[r2SCAN+rVV10] La2SnSe5 (Pbam): atomic volume = 25.5 Å³/atom
[r2SCAN] CsLiUF8 (I-4): mass per unit volume = 4.50 g cm⁻³, energy above the convex hull of competing phases = 42 meV/atom, cohesive energy (E_coh) = 4.73 eV per atom
[DD-RSH-CAM] AgMgGaTe3 (C2221): computed fundamental gap at the DD-RSH-CAM level = 2.36 eV
[r2SCAN+U] Rb2NiO2 (I4/mmm): atomic volume = 22.6 Å³/atom; vs experiment: volume = 22.82 Å³/atom (diffraction)
[r2SCAN+rVV10] Cu8Cd3Sn4NbTe8Se8 (Cm): atomic volume = 26.9 Å³/atom
[r2SCAN+rVV10] NbSe2 (C2/m): formation enthalpy = -0.97 eV per atom
[the study of a defect in DD-RSH-CAM (with r2SCAN+rVV10's lattice and size correction)] BiBr2F (Immm), interstitial N: depth of the defect donor level below the conduction band edge (DD-RSH-CAM functional) = 2.94 eV, DD-RSH-CAM acceptor ionisation energy of the defect, measured from the valence band edge = 2.28 eV, deepest defect level from the nearest band edge (DD-RSH-CAM) = 2.01 eV
[r2SCAN+rVV10] ordered AuTe0.5S0.5 (Cm): atomic volume = 24.2 Å³/atom
[r2SCAN] Zr4N5 (C2/m), anion: N: hydrolysis energy (forming NH3) = -1.55 eV per H₂O
[r2SCAN+rVV10] (110) In3PS3 surface (Pmn21): ionization energy = 6.33 eV
[r2SCAN] CaGdO2 (R-3m), (0001) surface: workfunction = 3.28 eV
[r2SCAN] BaMg2O3 (Immm): self-trapped hole level depth = 1.48 eV, self-trapping energy EST of a hole = 0.38 eV
[r2SCAN] AcNbO4 (I41/a): mass per unit volume = 6.94 g cm⁻³, energy above the convex hull of competing phases = -104 meV/atom, cohesive energy (E_coh) = 6.96 eV per atom
[r2SCAN] Hf7Zr8ReO32 (I-42m) (remark: the magnetic order is undecided): net spin moment = 0.02 μB/atom
[r2SCAN+rVV10] Gd2Ni3Si (R-3m): formation enthalpy = -0.52 eV per atom
[LDA] (110) AcTe surface (Fm-3m): surface energy σ = 0.77 J/m²